{"compound": "Rb2CuF5", "space_group": "P4/mmm, #123", "method": "LC-ωPBE", "remark": "doubtful", "calculated widest gap near the Fermi level [eV]": 8.920}
{"compound": "FeAl2", "space_group": "Fddd, #70", "method": "HISS", "remark": "doubtful: the cells may be in different spin or electronic states, so their differences needn't come from the stated change", "calculated widest gap near the Fermi level [eV]": 0.781}
{"compound": "B6As5Sb", "space_group": "Pm", "system": "Si substituting for B (site 6 of 6), 1 in 24", "method": "DFT-HSE06", "calculated widest gap near the Fermi level [eV]": 1.400, "calculated gap between filled and empty levels [eV]": 0.000}
{"compound": "kyanite (Al2SiO5)", "system": "beryllium dopant on a silicon site (site 1 of 2), 1/4 substitution", "method": "DFT-PBEsol", "calculated widest gap near the Fermi level [eV]": 5.284, "calculated gap between filled and empty levels [eV]": 0.000, "expt.": "undoped Al2SiO5 (kyanite, P-1): band gap 9.4 eV (300 K, normal-incidence specular reflectance)"}
{"compound": "CsTe", "space_group": "Pbam", "system": "Se substituting for Te, 1 in 16", "method": "DFT-HSE06", "calculated widest gap near the Fermi level [eV]": 1.837, "calculated gap between filled and empty levels [eV]": 1.837}
{"compound": "In4Ga2P5As", "space_group": "Cm, #8", "system": "selenium dopant on a phosphorus site (site 2 of 5), 1/15 substitution", "method": "DFT-HSE06", "calculated widest gap near the Fermi level [eV]": 1.251, "calculated gap between filled and empty levels [eV]": 0.000}
{"compound": "Zr3GeO8", "space_group": "I-42m, #121", "system": "lanthanum dopant on a zirconium site (8-fold site), 1/12 substitution", "method": "DFT-HSE06", "remark": "doubtful: the run may have ended in a false, metastable or unconverged electronic or spin state", "calculated widest gap near the Fermi level [eV]": 5.638, "calculated gap between filled and empty levels [eV]": 0.000}
{"compound": "HfSnGe2O8", "space_group": "Pm, #6", "method": "DD-RSH-CAM", "calculated widest gap near the Fermi level [eV]": 4.892, "calculated gap between filled and empty levels [eV]": 4.892}
{"compound": "HgO", "space_group": "P3221", "method": "GW (G0W0@r2SCAN)", "calculated widest gap near the Fermi level [eV]": 2.503, "calculated gap between filled and empty levels [eV]": 2.503, "expt.": "HgO (Pnma): band gap 2.2 eV (at an unstated temperature)"}
{"compound": "SnPtO4", "space_group": "I41md, #109", "system": "sulfur dopant on an oxygen site (next to 1 Pt and 2 Sn), 1/16 substitution", "method": "DFT-HSE06", "calculated widest gap near the Fermi level [eV]": 2.128, "calculated gap between filled and empty levels [eV]": 2.128}
{"compound": "Cd4STe3", "space_group": "Pmm2, #25", "system": "aluminum dopant on a cadmium site (next to 4 Te), 1/16 substitution", "method": "r2SCAN+D3(BJ)", "calculated widest gap near the Fermi level [eV]": 1.091, "calculated gap between filled and empty levels [eV]": 0.000}
{"compound": "Cs4KCuO2Se", "space_group": "P4/mmm, #123", "system": "neutral cesium-on-potassium antisite defect, 36-atom supercell", "method": "DD-r2SCANH", "calculated widest gap near the Fermi level [eV]": 3.389, "calculated gap between filled and empty levels [eV]": 3.389}
{"compound": "Te2Se", "space_group": "R3m, #160", "method": "TM", "calculated widest gap near the Fermi level [eV]": 0.498, "calculated gap between filled and empty levels [eV]": 0.498}
{"compound": "Hf3TiS5Se3", "system": "neutral selenium-site vacancy (site 3 of 3) in a sheet, 36-atom supercell", "method": "HISS", "remark": "doubtful: a hybrid seldom loses a moment, so this one has probably kept a false state from its start", "calculated widest gap near the Fermi level [eV]": 1.316, "calculated gap between filled and empty levels [eV]": 1.316, "net spin moment of the cell [μB]": 0.000, "largest spin moment on one atom [μB]": 0.820}
{"compound": "Ga2Al2NP3", "space_group": "Pm", "system": "Si substituting for Al (site 1 of 4), 1 in 8", "method": "DFT-PBEsol", "calculated widest gap near the Fermi level [eV]": 0.661, "calculated gap between filled and empty levels [eV]": 0.000}
{"compound": "Cd2HgZnTe4", "space_group": "P-42m, #111", "system": "aluminum dopant on a mercury site, 1/4 substitution", "method": "DFT-HSE06", "calculated widest gap near the Fermi level [eV]": 1.139, "calculated gap between filled and empty levels [eV]": 0.000}
{"compound": "Ga3Al2N4P", "space_group": "Cm, #8", "system": "neutral phosphorus-on-gallium antisite defect (site 3 of 3), 30-atom supercell", "method": "DFT-HSE06", "calculated widest gap near the Fermi level [eV]": 1.515, "calculated gap between filled and empty levels [eV]": 1.515}
{"compound": "RbCl2F", "space_group": "P4/mmm", "method": "DD-RSH-CAM", "calculated widest gap near the Fermi level [eV]": 6.651, "calculated gap between filled and empty levels [eV]": 6.651}
{"compound": "SnP2O6F2", "space_group": "P-3", "system": "Si substituting for P, 1 in 6", "method": "DD-r2SCANH", "calculated widest gap near the Fermi level [eV]": 5.479, "calculated gap between filled and empty levels [eV]": 3.299, "net spin moment of the cell [μB]": 1, "largest spin moment on one atom [μB]": 0.317}
{"compound": "4H-ZnS", "method": "HSE06+SOC", "calculated widest gap near the Fermi level [eV]": 3.409, "calculated gap between filled and empty levels [eV]": 3.409, "expt.": "band gap 3.85 eV (4H)"}
{"compound": "InGa3Se4", "system": "Ge substituting for Ga (site 3 of 3) in a sheet, 1 in 12", "method": "DFT-HSE06", "calculated widest gap near the Fermi level [eV]": 1.896, "calculated gap between filled and empty levels [eV]": 0.000}
{"compound": "Ba3ZrTi2O9", "space_group": "Amm2", "system": "S substituting for O (next to 1 Ti), 1 in 18", "method": "DFT-r2SCAN", "calculated widest gap near the Fermi level [eV]": 2.275, "calculated gap between filled and empty levels [eV]": 2.275}
{"compound": "FrRbMnF5", "space_group": "Pmmm, #47", "method": "RS-DDH", "calculated widest gap near the Fermi level [eV]": 6.799, "calculated gap between filled and empty levels [eV]": 6.799, "largest spin moment on one atom [μB]": 3.764}
{"compound": "tetragonal SrTiO3", "system": "arsenic dopant on an oxygen site (6-fold site), 1/24 substitution", "method": "DFT-HSE06", "calculated widest gap near the Fermi level [eV]": 0.979, "calculated gap between filled and empty levels [eV]": 0.000, "net spin moment of the cell [μB]": 1, "largest spin moment on one atom [μB]": 0.424, "expt.": "undoped SrTiO3 (I4/mcm): band gap 3.2 eV (single crystal, 4.2 K, spectroscopic ellipsometry)"}